First-principles data

cubic CaB$_{6}$ [Pm$\bar{3}$m] by r²SCAN+D3(BJ) → K$_{0}$ 158 GPa [experiment: bulk modulus = 170 GPa (powder, synchrotron XRD in a diamond anvil cell at room temperature)]